- tetragonal LiUN$_2$ (I4$_1$/amd, #141): DFT-PBEsol unit cell dimension a 4.324 Å, unit cell dimension c 11.01 Å [experiment: a = 4.391, c = 11.044 Å (diffraction)]